MACE-MPA-0 (machine-learned potential) gives Mg₃Hg₃Se₂Te₄ (P3m1) a bulk modulus K of 35 GPa.
SevenNet-0 (machine-learned potential) predicts that Rb5CuO2Te (P4/mmm) (on the lattice of Cs5CuO2Te) has a bulk modulus K of 10 GPa.
SevenNet-l3i5 (machine-learned potential) predicts that Pb2SnTiO6 (P4mm) has a bulk modulus K of 98 GPa.
MACE-MPA-0 (machine-learned potential) gives CsK₃S₂ (cesium potassium sulfide) (I4̄2d) a bulk modulus K of 16 GPa.
GGA-PBEsol gives La₂In₂Ge₂O (I4/mmm) a bulk modulus K of 68 GPa.
GGA-PBEsol gives AuCu₂Sn₄ intermetallic (C2/m) a bulk modulus K of 83 GPa.
r²SCAN predicts that Y₃AlN (yttrium aluminum nitride) (Pm3̄m) has a bulk modulus K of 94 GPa.
GGA-PBEsol gives PtNi3Al4 (Im-3m) a bulk modulus K of 179 GPa.
r2SCAN+D3(BJ) gives HfZr2S6 (P-31m) (on the lattice of HfTi2S6) a bulk modulus K of 66 GPa.
PET-OMAD-S+D3(BJ) (machine-learned potential) predicts that Mg₃Cd₂S₂Te₃ (Cm) has a bulk modulus K of 46 GPa.
SevenNet-0 (machine-learned potential) gives Hf3Ta2C3N2 (I4/mmm) a bulk modulus K of 282 GPa.
GGA-PBEsol predicts that MgNi₂Ga intermetallic (Fm3̄m) (lattice fixed to that of MgPd₂Ga) has a bulk modulus K of 58 GPa.
PET-MAD-S 1.6 (machine-learned potential) gives MgHgZn₃S₅ (magnesium mercury zinc sulfide) (Imm2) a bulk modulus K of 67 GPa.
r²SCAN gives HfPdMn intermetallic (I4mm) a bulk modulus K of 130 GPa.
MACE-MPA-0 (machine-learned potential) predicts that Al5PAs3Sb (C2) (C2 order with 50% unlike pairs) has a bulk modulus K of 77 GPa.
HSE predicts that NaLiZnS₂ (sodium lithium zinc sulfide) (P3m1) has a bulk modulus K of 42 GPa.
PET-OMat-S (machine-learned potential) gives MgGa₂Se₄ (magnesium gallium selenide) (P4̄2m) a bulk modulus K of 38 GPa.
MACE-MPA-0 (machine-learned potential) gives CrRhPd₆ intermetallic (P4/mmm) a bulk modulus K of 155 GPa.
LDA gives As₂Te₃ (C2/m) (remark: doubtful: a label or description may not fit the structure that was computed) a bulk modulus K of 45 GPa. When As2Te3 (R-3m) is measured, the bulk modulus is 37 GPa (295 K, synchrotron powder XRD in a diamond anvil cell).
GGA-PBEsol gives TiNb₂AlC₂ (titanium niobium aluminum carbide) (P6₃/mmc) a bulk modulus K of 202 GPa.
r²SCAN gives Ti3Ta2N4 (C2/m) (at 4 GPa) a bulk modulus K of 301 GPa.
r2SCAN+D3(BJ) gives TaPtSSe3 (P3m1) a bulk modulus K of 43 GPa.
HISS predicts that CrSi2-type TaGe₂ has a bulk modulus K of 179 GPa.
r²SCAN gives TiWAl₁₀ intermetallic (P312) a bulk modulus K of 120 GPa.
EAM (force field) predicts that Ta₂MoCo₈Ni intermetallic (P3m1) has a bulk modulus K of 179 GPa.
r²SCAN predicts that NiAlAsSe (R3m) has a bulk modulus K of 77 GPa.
PET-OMat-S (machine-learned potential) gives Pd₃CuO (palladium copper oxide) (Pm3̄m) a bulk modulus K of 134 GPa.
PET-OMAD-S+D3(BJ) (machine-learned potential) predicts that Sc2Bi2Sb2S9 (Cm) has a bulk modulus K of 45 GPa.
rVV10 predicts that CaPb2Br6 (R-3m) has a bulk modulus K of 18 GPa.
SevenNet-0 (machine-learned potential) predicts that Fe7Pt9 (I4/mmm) (remark: not the ground state) has a bulk modulus K of 196 GPa.
GGA-PBEsol predicts that MnGa₂Al₆ intermetallic (P6̄2m) has a bulk modulus K of 92 GPa.
PET-OMAD-S (machine-learned potential) gives Zr₂Cu₃AgGe₄ (zirconium copper silver germanide) (C222) a bulk modulus K of 123 GPa.